DFT results

Calculations on Cd3Hg2S5 (Imm2) with DFT-PBEsol yield a mean atomic volume of 25.1 Å3/atom. With DFT-PBEsol, we obtain for BaSiO3 (R-3m) (+1.5% biaxial strain in the (0001) plane) a mean atomic volume of 12.0 Å3/atom. Calculations on Pb4Sn2Se5Te (P3m1) with MACE-MPA-0 (machine-learned potential) yield a mean atomic volume of 30.2 Å3/atom. With rVV10, we obtain for C5Cl3MnO5Sn (P21/c) (+1% biaxial strain in the (001) plane) a mean atomic volume of 19.5 Å3/atom. In the lab, unstrained C5Cl3MnO5Sn (P21/c) shows a volume of 20.69 Å³/atom (diffraction). Calculations on Cs₂LiRuC₆N₆ (Fm3̄m) with MACE-MPA-0 (machine-learned potential) yield a mean atomic volume of 19.9 Å3/atom. With DFT-r2SCAN, we obtain for rock-salt CeS a mean atomic volume of 23.0 Å3/atom. In experiments on it, the volume is 24.11 Å³/atom (diffraction). With r2SCAN+D3(BJ), we obtain for BI₃ (P6₃/m) (under 4 GPa) a mean atomic volume of 30.4 Å3/atom. Experimentally, BI3 (P63/m) at ambient pressure has a volume of 38.96 Å³/atom (diffraction). Calculations on Lu₃PbC (Pm3̄m) with OFR2 yield a mean atomic volume of 21.1 Å3/atom. With MACE-MPA-0 (machine-learned potential), we obtain for Ba2AlO3Br (P4/nmm) a mean atomic volume of 20.1 Å3/atom. With DFT-r2SCAN, we obtain for Ca₅In₄Sn (P4/mmm) a mean atomic volume of 28.3 Å3/atom. Calculations on Hf4Zr2FeAs2 (Amm2) (-1% uniaxial strain along [010]) with DFT-r2SCAN yield a mean atomic volume of 18.8 Å3/atom. Calculations on CoNi2 (C2/m) (-2% uniaxial strain along [010]) with MEAM (force field) yield a mean atomic volume of 10.9 Å3/atom. Calculations on PbRuO3 (P21/m) with SCAN+rVV10 yield a mean atomic volume of 13.0 Å3/atom. Calculations on CaCdNb4O12 (C2/m) (-0.5% uniaxial strain along [010]) with PET-OMAD-S (machine-learned potential) yield a mean atomic volume of 12.8 Å3/atom. With DFT-r2SCAN, we obtain for Zr₂MoGe₂Si₄ (C2) (under 6 GPa) a mean atomic volume of 15.3 Å3/atom. With DFT-r2SCAN, we obtain for HfZnGa (P6₃/mmc) a mean atomic volume of 16.6 Å3/atom.